{"formula": "stannite Cu2MnSnS4", "case": "ε_biax = -0.75% in the (100) plane", "xc": "WC", "density of states within about 0.2 eV of the Fermi energy [states/eV per atom]": 0.109, "electron spin polarization in an energy window around E_F [%]": 16.20, "largest local spin magnetic moment μ_spin [μB]": 4.233, "experiment": "unstrained Cu2MnSnS4 (I-42m): ordered moment = 4.28 μB (single crystal, for Mn, 2 K, single-crystal neutron diffraction)"}
{"formula": "HfTaNi6", "sg": "P-6m2, No. 187", "xc": "LDA (VWN)", "density of states within about 0.2 eV of the Fermi energy [states/eV per atom]": 0.466}